Calculated properties

SrAl2C2 (P-3m1) | LMBJ | hole mass (harmonic mean over directions) 0.495 m_e
ordered Mg₁.₅Zn₀.₅SiO₄ (#164) | r2SCAN+rVV10 | mean electron effective mass 0.41 electron masses
SrBaGeSe₄ (#6) | v2-sregTM (remark: doubtful) | mean electron effective mass 0.41 electron masses
Ti-Cr compound Ti₄Cr (#87) | r2SCAN meta-GGA | lowest optical phonon at the zone centre (negative if imaginary) 60.35 cm⁻¹
Nb6Mo3W (Amm2) | PET-OMAD-S (machine-learned potential) | bulk modulus 190 GPa
silver boride Ag₂B (#164) | DFT (PBEsol) | resistivity times mean free path, ρλ (along c) 18.87 10⁻¹⁶ Ω m²
ordered AlAs₀.₇₅Sb₀.₂₅ (#160), in the Ga₄As₃Sb lattice | DFT (PBEsol) (remark: without LO-TO splitting) | highest zone-center phonon frequency 379 cm⁻¹
InAsO₄ (#82) | MACE-MPA-0 (machine-learned potential) (remark: without LO-TO splitting) | highest zone-center phonon frequency 843 cm⁻¹
monoclinic Ga2S3 (Cc) | DFT-LDA | volume 20.5 Å³ per atom [lab value: volume = 21.34 Å³/atom (294 K, diffraction)]
titanium tantalum zinc carbide TiTaZnC (#160) | PET-MAD-S 1.6 (machine-learned potential) | shear modulus (Hill average) 73.90 GPa | Young's modulus (Hill average) 189.8 GPa | elastic constant C11 262.5 GPa | elastic constant C12 81.63 GPa | elastic constant C13 104.1 GPa | elastic constant C33 214.7 GPa
magnesium hafnium antimonide MgHfSb (#129) | DFT (PBEsol) | density of states within about 0.2 eV of the Fermi level 0.293 states/eV per atom | shear modulus (Hill average) 42.25 GPa | Young's modulus (Hill average) 107.5 GPa | elastic constant C11 123.7 GPa | elastic constant C12 62.97 GPa | elastic constant C13 43.42 GPa
Ga2S2Te (Cc), +3% uniaxial strain along [100], other dimensions held | HSE06 hybrid DFT | computed band gap 2.65 eV
Cu-Al compound CuAl (#221), +1.6% equibiaxial strain in (001) | r2SCAN meta-GGA (remark: doubtful) | energy relative to the unstrained cell -3.768 meV/atom
ruthenium zinc germanide Ru₃ZnGe₂ (#123) | vdW-DF-cx | density of states within about 0.4 eV of the Fermi level 0.676 states/eV per atom
zirconium sulfide ZrS₃ (#11), [010] axis strained uniaxially by +3% | r2SCAN-L | computed band gap 1.49 eV [lab value: unstrained ZrS3 (P21/m): band gap = 2.0 eV (roughly, at an unstated temperature)]
ordered Ba₂MgSb₁.₅As₀.₅ (#8) | r2SCAN meta-GGA (remark: doubtful) | mean electronic relative permittivity 8.541 | long-wavelength refractive index (mean over directions) 2.923
Co-Pd-Ni compound CoPd₂Ni (#123) | MS0 (remark: doubtful: the cell isn't fully relaxed) | volume 12.9 Å³ per atom
monoclinic wolframite-type WCuO₄ (#13), +2% equibiaxial strain in (010) | HSE06 hybrid DFT (remark: not the ground state) | lattice constant a 4.827 Å | density 7.655 g/cm³ [lab value: unstrained WCuO4 (distorted wolframite, P-1): density = 7.79 g/cm³ (single crystal, X-ray density, X-ray diffraction)]
AuBiS2 (R-3m) | r2SCAN meta-GGA | computed smallest direct gap 1.787 eV
Cd2MnI6 (P-31m) | PBEsol+DMFT | computed band gap 2.70 eV
SrHOBr (#156) | r2SCAN meta-GGA | lattice constant a 4.193 Å | lattice constant c 5.121 Å | density 3.930 g/cm³ | mean distance to the nearest neighbour 1.816 Å | mean distance from Sr to its 3 nearest neighbours 2.483 Å
CaGeIn₄O₈ (#160) | HSE06 hybrid DFT (remark: doubtful) | hole mass (harmonic mean over directions) 2.231 m_e
Ti-Mo-Ag-Al compound Ti₃Mo₃AgAl (#146) | HSE06 hybrid DFT | formation energy -0.02 eV per atom
zinc aluminum selenide Zn₂Al₂Se₅ (#164) | SevenNet-l3i5+D3(BJ) (machine-learned potential) (remark: without LO-TO splitting) | highest zone-center phonon frequency 456 cm⁻¹
ThLaN₂I (#11), under 3 GPa pressure | DFT (PBEsol) | computed band gap 1.80 eV
Ir-Sn compound IrSn₂ (#225) | GW (G0W0@PBEsol) | density of states within about 0.2 eV of the Fermi level 0.457 states/eV per atom | mean Fermi velocity 6.917 10⁵ m/s
BaAu4ZnIn (I-4m2) | HISS | density of states within about 0.2 eV of the Fermi level 0.314 states/eV per atom
magnesium sulfide MgS₂ (#205) | BLYP | formation energy -0.99 eV per atom
SrMgZn2 (R-3m) | DFT (PBEsol) | bulk modulus 36 GPa
ordered AuGaS₀.₅Se₁.₅ (#5) | r2SCAN meta-GGA | mean electronic relative permittivity 7.905 | long-wavelength refractive index (mean over directions) 2.812
Ni5Al3 (Cmmm), +1% biaxial strain in the (010) plane | CHGNet 0.3.0 (machine-learned potential) (remark: doubtful: it relaxed to a cell whose proportions differ from the given one's by over 8%) | lowest optical phonon at the zone centre (negative if imaginary) 64.69 cm⁻¹
HfSeTe (P3m1), at 6 GPa | r2SCAN+D3(BJ) | density of states within about 0.2 eV of the Fermi level 0.217 states/eV per atom